Calculated properties

According to RPA@PBEsol, Rh2CoSb in I4/mmm (remark: doubtful: it includes the strain energy of another functional's geometry) has an E_form of -0.25 eV per atom.

At the LDA level, cubic AlPtRuZn in F-43m shows an E_form of -0.62 eV per atom.

According to PBEsol, monoclinic Au4CsI2Rb5 in C2 has an E_form of -0.58 eV per atom.

At the r²SCAN level, tetragonal AsBiCa2Cs2 in P4mm shows an E_form of -0.98 eV per atom.

According to PET-MAD-S 1.6 (machine-learned potential), trigonal AlAsIn2P2 in P3m1 has an E_form of -0.46 eV per atom.

At the LDA level, tetragonal AsIn5N4 in I-4m2 (remark: doubtful: it includes the strain energy of another functional's geometry) shows an E_form of -0.20 eV per atom.

According to OFR2, tetragonal SbSc2Te in P4/mmm has an E_form of -1.17 eV per atom.

At the PET-OMat-S (machine-learned potential) level, orthorhombic C4Nb2TaW in Pmm2 shows an E_form of -0.20 eV per atom.

At the PET-OMat-S (machine-learned potential) level, hexagonal BCr2In in P6_3/mmc shows an E_form of 0.08 eV per atom.

At the r2SCAN+D3(BJ) level, ZnCd3S2Te2 in Cm (remark: doubtful: it includes the strain energy of another functional's geometry) shows an E_form of -0.65 eV per atom.

According to r2SCAN+SOC, orthorhombic CdMgSe2Te4Zn4 in C222 has an E_form of -0.69 eV per atom.

According to PBEsol, cubic Mg3Pt4Sb4Y in P-43m has an E_form of -0.82 eV per atom.

At the PBEsol level, orthorhombic NOP in I2_12_12_1 shows an E_form of -1.27 eV per atom. As measured, NOP (alloy, I-42d) has a formation enthalpy of -371.7 kJ/mol (298 K, high-temperature solution calorimetry in sodium molybdate melt).

At the LDA level, monoclinic AlO4W in C2/m (remark: doubtful: it includes the strain energy of another functional's geometry) shows an E_form of -2.88 eV per atom.

According to HSE06, tetragonal AsCa2HgN in P4/mmm has an E_form of -0.62 eV per atom.

According to SevenNet-l3i5 (machine-learned potential), tetragonal AlCaN3Sr2 in P4/mmm has an E_form of -0.70 eV per atom.

According to r²SCAN, cubic Mo4ScTa in F-43m has an E_form of -0.02 eV per atom.

According to MS-PBEl, rhombohedral CrRbS2 in R3m has an E_form of -0.98 eV per atom.

At the OFR2 level, tetragonal MoSi2Ta5 in P-4m2 (remark: doubtful: it includes the strain energy of another functional's geometry) shows an E_form of -0.30 eV per atom.

At the r2SCAN+SOC level, tetragonal Au4BiIn2Sb2Sn3 in I-42m shows an E_form of -0.05 eV per atom.

According to mBEEF, rhombohedral ordered InTe0.5Se0.5 in R3m (remark: doubtful: it includes the strain energy of another functional's geometry) has an E_form of -0.48 eV per atom.

According to MACE-MPA-0 (machine-learned potential), orthorhombic ScZr3 in Pmm2 has an E_form of -0.02 eV per atom.

At the vdW-DF-C09 level, YGaAl2N4 in Cm (remark: doubtful: it includes the strain energy of another functional's geometry) shows an E_form of -1.35 eV per atom.

At the PBEsol level, triclinic AgCuGeHgSe3Te in P1 shows an E_form of -0.16 eV per atom.

At the r2SCAN+SOC level, PbSnS2 in C2/m (remark: doubtful: it includes the strain energy of another functional's geometry) shows an E_form of -0.48 eV per atom.

According to r2SCAN+rVV10, WMn2Si in Fm-3m (remark: doubtful: it includes the strain energy of another functional's geometry) has an E_form of -0.18 eV per atom.

According to BLYP, TaIr2In in I4/mmm has an E_form of -0.32 eV per atom.

At the MACE-MPA-0 (machine-learned potential) level, orthorhombic Co2Gd2Ge5Si in Amm2 shows an E_form of -0.56 eV per atom.

According to AM05, trigonal Be3Se5TeZn3 in P3m1 (remark: doubtful: it includes the strain energy of another functional's geometry) has an E_form of -0.59 eV per atom.

At the PBEsol level, trigonal S5SeSn3 in P3m1 (remark: doubtful: it includes the strain energy of another functional's geometry) shows an E_form of -0.10 eV per atom.

At the LDA level, NiSnIn in Imma (remark: doubtful: it includes the strain energy of another functional's geometry) shows an E_form of 0.03 eV per atom.

According to N12, orthorhombic Al3As2GaN2 in Cmm2 has an E_form of -0.34 eV per atom.